Simulation summary

r2SCAN gives the (100) facet of IrO₄W in #65 (9.8 Å film) a work function of 5.63 eV. LDA predicts that Bi substituting for Nb in NbWS4 in P-6m2 (1 in 4) (remark: doubtful: it includes the strain energy of another functional's geometry) has a substitution energy of 5.40 eV. vdW-DF-cx predicts that a neutral missing fluorine atom (v_F) in K₂GeF₆ (potassium germanium fluoride) in #147 (27-atom cell) has a net spin moment of the cell of 1 μB and a largest spin moment on one atom of 0.491 μB. LDA gives the (0001) facet of ReW₄ in #166 (13.6 Å film) a density of states within about 0.2 eV of the Fermi level of 0.558 states/eV per atom. PET-OMat-S (machine-learned potential) gives the (11-20) surface of Nb2CoCuSn2 in P3m1 (4.3 Å film) a surface energy of 1.17 J/m2. r2SCAN+D3(BJ) predicts that Hf₂S₅SeZr in #156 has a lattice constant a of 3.657 Å and a lattice constant c of 17.74 Å. HSE06@PBE gives the (010) facet of MgO₃Zn₂ in #44 (4.9 Å film) a calculated band gap of 3.51 eV. Experimentally, MgO3Zn2 (alloy, P63mc) has a band gap of 3.99 eV (film, optical transmission). PBE+D2 gives AlGaInO₆Y in #146 (remark: doubtful: it includes the strain energy of another functional's geometry) an energy of mixing from YInGa2O6 and YInAl2O6 in the R3 structure of -5.503 meV/atom. LDA gives the (010) facet of Ge₃PdPt₅ in #38 (17.6 Å film) (remark: doubtful: it includes the strain energy of another functional's geometry) a surface energy of 1.85 J/m2. HSE06@PBE predicts that the (110) surface of 3C-SiC in F-43m (4.6 Å film, hydrogen-capped) has an electron affinity of 2.14 eV. HSE06@PBE predicts that the (100) surface of GeSiO4 in Pmn21 (5.6 Å film) has an electron affinity of 4.65 eV. PBEsol gives the (001) facet of Mo₅W₂ in #12 (5.2 Å film) a mean distance to the nearest neighbour of 2.553 Å, a distance between the film's outermost nuclei of 4.113 Å and a shortest distance between two atoms of 2.543 Å.